- Zn4S2SeTe (P3m1): MACE-MPA-0 (machine-learned potential) C44 18.89 GPa, Poisson's ratio ν_H in the Hill approximation 0.314, longitudinal sound speed in the polycrystalline material 4.218 km/s, transverse acoustic velocity v_T in polycrystalline form 2.197 km/s, elastic-constant Debye temperature T_D 256.0 K
- LaRhP (P63/mmc): PET-OMAD-S (machine-learned potential) C44 29.36 GPa, Poisson's ratio ν_H in the Hill approximation 0.403, longitudinal sound speed in the polycrystalline material 4.422 km/s, transverse acoustic velocity v_T in polycrystalline form 1.786 km/s, elastic-constant Debye temperature T_D 221.8 K
- Ni3PdPt2 (P3m1): EAM (force field) C44 52.93 GPa, Poisson's ratio ν_H in the Hill approximation 0.357, longitudinal sound speed in the polycrystalline material 4.230 km/s, transverse acoustic velocity v_T in polycrystalline form 1.997 km/s, elastic-constant Debye temperature T_D 284.1 K
- Ti2Ta5 (R-3m): EAM (force field) C44 49.24 GPa, Poisson's ratio ν_H in the Hill approximation 0.336, longitudinal sound speed in the polycrystalline material 4.202 km/s, transverse acoustic velocity v_T in polycrystalline form 2.088 km/s, elastic-constant Debye temperature T_D 266.7 K
- InRu2Y3 (P4/mmm): PET-MAD-S 1.6 (machine-learned potential) C44 43.14 GPa, Poisson's ratio ν_H in the Hill approximation 0.273, longitudinal sound speed in the polycrystalline material 4.445 km/s, transverse acoustic velocity v_T in polycrystalline form 2.486 km/s, elastic-constant Debye temperature T_D 295.2 K
- IrLa2O5 (I4/m): MACE-MPA-0 (machine-learned potential) C44 42.67 GPa, Poisson's ratio ν_H in the Hill approximation 0.330, longitudinal sound speed in the polycrystalline material 4.958 km/s, transverse acoustic velocity v_T in polycrystalline form 2.497 km/s, elastic-constant Debye temperature T_D 335.9 K
- LaMg2Sr (Fm-3m): WC C44 28.90 GPa, Poisson's ratio ν_H in the Hill approximation 0.242, longitudinal sound speed in the polycrystalline material 3.857 km/s, transverse acoustic velocity v_T in polycrystalline form 2.249 km/s, elastic-constant Debye temperature T_D 232.9 K
- cubic Al3Ti: r2SCAN C44 87.62 GPa, Poisson's ratio ν_H in the Hill approximation 0.223, longitudinal sound speed in the polycrystalline material 7.999 km/s, transverse acoustic velocity v_T in polycrystalline form 4.775 km/s, elastic-constant Debye temperature T_D 631.4 K [measured: Al3Ti (I4/mmm): Poisson's ratio = 0.196 (ultrasonic pulse echo), Debye temperature = 681 K (single crystal, 295 K, from elastic constants, ultrasonic velocities)]
- Co3Zn4 (R-3m), on the lattice of Ir3Zn4: r2SCAN (remark: doubtful: a control may not isolate what it is meant to, or may not be quite as described) C44 -0.30 GPa, max. atomic spin moment m_s 1.806 μB
- In5N3P2 (R3m): MACE-MPA-0 (machine-learned potential) C44 28.00 GPa, Poisson's ratio ν_H in the Hill approximation 0.317, Vickers hardness (empirical model) 5.220 GPa, longitudinal sound speed in the polycrystalline material 4.785 km/s, transverse acoustic velocity v_T in polycrystalline form 2.475 km/s, elastic-constant Debye temperature T_D 304.1 K
- VBaNaF6 (P312): PBEsol C44 31.78 GPa, max. atomic spin moment m_s 1.797 μB, Poisson's ratio ν_H in the Hill approximation 0.340, longitudinal sound speed in the polycrystalline material 4.545 km/s, transverse acoustic velocity v_T in polycrystalline form 2.239 km/s, elastic-constant Debye temperature T_D 294.7 K
- Co3PdNi2 (P3m1): EAM (force field) C44 57.49 GPa, Poisson's ratio ν_H in the Hill approximation 0.337, longitudinal sound speed in the polycrystalline material 5.263 km/s, transverse acoustic velocity v_T in polycrystalline form 2.609 km/s, elastic-constant Debye temperature T_D 382.6 K
- Li3PtPd8 (R-3m): PET-OMAD-S (machine-learned potential) C44 34.39 GPa, Poisson's ratio ν_H in the Hill approximation 0.331, longitudinal sound speed in the polycrystalline material 4.640 km/s, transverse acoustic velocity v_T in polycrystalline form 2.331 km/s, elastic-constant Debye temperature T_D 305.8 K
- AgYSeTe (R-3m): MACE-MPA-0+D3(BJ) (machine-learned potential) C44 16.61 GPa, Poisson's ratio ν_H in the Hill approximation 0.393, longitudinal sound speed in the polycrystalline material 3.374 km/s, transverse acoustic velocity v_T in polycrystalline form 1.417 km/s, elastic-constant Debye temperature T_D 160.1 K
- CuSiSbS (R3m): MACE-MPA-0+D3(BJ) (machine-learned potential) C44 19.29 GPa, Poisson's ratio ν_H in the Hill approximation 0.324, longitudinal sound speed in the polycrystalline material 4.488 km/s, transverse acoustic velocity v_T in polycrystalline form 2.288 km/s, elastic-constant Debye temperature T_D 275.4 K
- V4Si2CN (P-3m1): MACE-MPA-0 (machine-learned potential) C44 119.3 GPa, Poisson's ratio ν_H in the Hill approximation 0.262, longitudinal sound speed in the polycrystalline material 7.054 km/s, transverse acoustic velocity v_T in polycrystalline form 4.008 km/s, elastic-constant Debye temperature T_D 595.2 K